In the lab, BaTiO3 (perovskite) shows a band gap of 3.2 eV (approximate, undoped). Calculations on a Br_O center (site 5 of 5) in BaTiO3 (C222_1) (1/18 substitution) with hybrid DFT (HSE06) yield a calculated widest gap near the Fermi level of 3.345 eV and a calculated gap between filled and empty levels of 0.000 eV.
Calculations on Sr3Sn2O7 (Cmcm) with DD-PBE0 yield a calculated widest gap near the Fermi level of 4.982 eV and a calculated gap between filled and empty levels of 4.982 eV.
Calculations on a neutral V_Pd center (4-fold site) in PdAgO2 (C2/m) (supercell size: 24 atoms) with TPSSh (remark: doubtful: the moment doesn't fit the electron count, so bands are partly filled on this k-mesh) yield a calculated widest gap near the Fermi level of 0.614 eV, a calculated gap between filled and empty levels of 0.000 eV, a net spin moment of the cell of 0.984 μB and a largest spin moment on one atom of 0.128 μB.
With DFT (r2SCAN), we obtain for a K_Ba center (10-fold site) in Ba3VO5 (I4/mcm) (1/12 substitution) (remark: doubtful) a calculated widest gap near the Fermi level of 1.799 eV and a calculated gap between filled and empty levels of 0.000 eV.
Calculations on a neutral V_As center in Li3As (P6_3/mmc) (supercell size: 24 atoms) with LC-ωPBE yield a calculated widest gap near the Fermi level of 1.846 eV and a calculated gap between filled and empty levels of 0.000 eV.
Calculations on a 2D sheet of HfZrS2Te2 with HISS yield a calculated widest gap near the Fermi level of 0.454 eV and a calculated gap between filled and empty levels of 0.454 eV.
Experiment gives undoped GaN (wurtzite, P63mc) a band gap of 3.4 eV (at Γ). Calculations on a Bi_Ga center in rock-salt GaN (Fm-3m) (1/27 substitution) with DFT (PBEsol) yield a calculated widest gap near the Fermi level of 1.082 eV and a calculated gap between filled and empty levels of 1.082 eV.
With optB86b-vdW, we obtain for a Br_Te center (site 1 of 3) in Ga8Te3Se5 (Pm) (1/6 substitution) (remark: doubtful) a calculated widest gap near the Fermi level of 0.338 eV.
In the lab, undoped LaGaO3 (orthorhombic perovskite, Pnma) shows a band gap of 4.4 eV. Calculations on a W_La center in rhombohedral perovskite LaGaO3 (1/6 substitution) with hybrid DFT (HSE06) yield a calculated widest gap near the Fermi level of 2.184 eV, a calculated gap between filled and empty levels of 2.148 eV, a net spin moment of the cell of 3 μB and a largest spin moment on one atom of 1.756 μB.
Measurements on undoped CaO (rocksalt, Fm-3m) find a band gap of 6.9 eV. With hybrid DFT (HSE06), we obtain for an As_O center in lime (CaO) (1/16 substitution) a calculated widest gap near the Fermi level of 3.252 eV, a calculated gap between filled and empty levels of 0.000 eV, a net spin moment of the cell of 1 μB and a largest spin moment on one atom of 0.370 μB.
With hybrid DFT (HSE06), we obtain for a neutral Zn_Te center (site 2 of 3) in Mg4Zn4S5Te3 (P3m1) (supercell size: 64 atoms) a calculated widest gap near the Fermi level of 0.941 eV and a calculated gap between filled and empty levels of 0.941 eV.
With DFT (PBEsol), we obtain for a neutral V_Mg center in Mg3Zn4O7 (R3) (supercell size: 28 atoms) a calculated widest gap near the Fermi level of 1.763 eV and a calculated gap between filled and empty levels of 0.000 eV.
With DFT (r2SCAN), we obtain for a Mn_Rh center in YRhF6 (R-3) (1/4 substitution) (remark: doubtful) a calculated widest gap near the Fermi level of 0.992 eV and a calculated gap between filled and empty levels of 0.747 eV.
In the lab, undoped MgTiO3 (R-3) shows a band gap of 3.7 eV (298 K). Calculations on a Pt_Ti center in lithium niobate-type MgTiO3 (1/8 substitution) with hybrid DFT (HSE06) yield a calculated widest gap near the Fermi level of 3.713 eV and a calculated gap between filled and empty levels of 3.713 eV.
Calculations on a neutral V_Cr center (4-fold site) in RbCrCl3 (P-1) (supercell size: 30 atoms) with WC (remark: not the ground state) yield a calculated widest gap near the Fermi level of 0.537 eV and a calculated gap between filled and empty levels of 0.188 eV.
Calculations on a Hg_Na center in Na2SnF6 (P-31m) (1/6 substitution) with DSH yield a calculated widest gap near the Fermi level of 5.291 eV, a calculated gap between filled and empty levels of 3.669 eV, a net spin moment of the cell of 1 μB and a largest spin moment on one atom of 0.393 μB.
Calculations on Cd substituting for Si in In2Si2O7 (Fd-3m) (1 in 8) with hybrid DFT (HSE06) yield a calculated widest gap near the Fermi level of 2.317 eV, a calculated gap between filled and empty levels of 0.926 eV, a net spin moment of the cell of 2 μB and a largest spin moment on one atom of 0.246 μB.
Calculations on a Cd_Cu center in BaCuBiSe3 (P-1) (1/6 substitution) with hybrid DFT (HSE06) yield a calculated widest gap near the Fermi level of 1.401 eV and a calculated gap between filled and empty levels of 0.000 eV.
Calculations on MgHgSe2 (P1) with hybrid DFT (HSE06) yield a calculated widest gap near the Fermi level of 1.709 eV and a calculated gap between filled and empty levels of 1.709 eV.
Calculations on MgMoN2 (P6_3/mmc) with GAM yield a calculated widest gap near the Fermi level of 0.728 eV and a calculated gap between filled and empty levels of 0.728 eV.
When BaAl2O4 (P63) is measured, the optical gap is 6.5 eV (roughly, at 10 K, by ultraviolet excitation spectroscopy, on a powder). Calculations on an As_O center (5-fold site) in paraelectric BaAl2O4 (3.12% As substitution) with r²SCAN0 (remark: doubtful) yield a calculated widest gap near the Fermi level of 2.731 eV.
With DFT (PBEsol), we obtain for a neutral V_O center (site 2 of 3) in Cs3ReO5 (Cmcm) (supercell size: 36 atoms) a calculated widest gap near the Fermi level of 1.929 eV and a calculated gap between filled and empty levels of 0.812 eV.
With hybrid DFT (HSE06), we obtain for a neutral Te-on-Hg antisite in Hg2NiTeO6 (R-3) (40-atom cell) (remark: not the ground state; doubtful) a calculated widest gap near the Fermi level of 1.153 eV.
Calculations on InGa2AlP4 (Amm2) with DFT-LDA yield a calculated widest gap near the Fermi level of 1.191 eV and a calculated gap between filled and empty levels of 1.191 eV.